Al$_5$NP$_3$As [Imm2, orthorhombic] / DFT-r2SCAN / electron effective mass m* 0.33 m_0
HgTe [F-43m] / MS2 / volume per atom 34.3 A^3/atom [measured: volume 33.50 Å³/atom (diffraction)]
MnAu$_5$ [P$\bar{6}$2m, hexagonal], 9 GPa / PBEsol+SOC / calculated E$_{gap}$ 0.00 eV
HfV2PtS8 [C2/m] / DFT-PBEsol (remark: without LO-TO splitting) / highest Γ-point phonon frequency 350 cm^-1